DFT results

[MS2] CoPt (P4/mmm), on the lattice of PdPt: theoretical band gap E_g = 0.0 eV [expt.: unstrained CoPt (phase not stated): band gap 0 eV (metallic, no gap)]
[HSE06@PBE] GaTe, sheet: theoretical lowest direct band-gap energy E_dir = 2.731 eV
[r2SCAN] CsCl-type rubidium bromide (Pm-3m, cubic), +1.5% [110] uniaxial strain (remark: without LO-TO splitting): maximum zone-center phonon frequency (no LO-TO splitting) = 84 cm^-1 [expt.: RbBr (Fm-3m): highest zone-centre phonon 88 cm⁻¹ (film, far-infrared transmission)]
[HSE06] MgF2 (Pa-3), at 10 GPa: theoretical band gap E_g = 10.0 eV [expt.: MgF2 (P42/mnm) at ambient pressure: band gap 12.0 eV]
[Stillinger-Weber (force field)] CdHgSeTe (P3m1): Voigt–Reuss–Hill shear modulus = 20.36 GPa, Hill-averaged Young's modulus = 53.35 GPa, C11 = 74.37 GPa, C12 = 33.23 GPa, C13 = 31.48 GPa, C33 = 80.97 GPa
[rev-vdW-DF2] ordered PbSe0.25Te0.75 (R-3m, rhombohedral), +1.5% [11-20] uniaxial strain: elastic strain energy = 1.094 meV/atom, applied uniaxial stress (σ > 0 for tension) = 0.683 GPa
[PBE] fcc cobalt metal, biaxial ε_∥ = +1.2%, (001) plane: net spin moment = 1.7 μB per atom [expt.: unstrained Co (fcc, Fm-3m): saturation moment per atom 1.7 μB (approximate value)]
[HSE06@PBE] tungsten molybdenum oxide W2MoO9 (Cmmm, orthorhombic), biaxial ε_∥ = +2%, (010) plane: theoretical lowest direct band-gap energy E_dir = 2.488 eV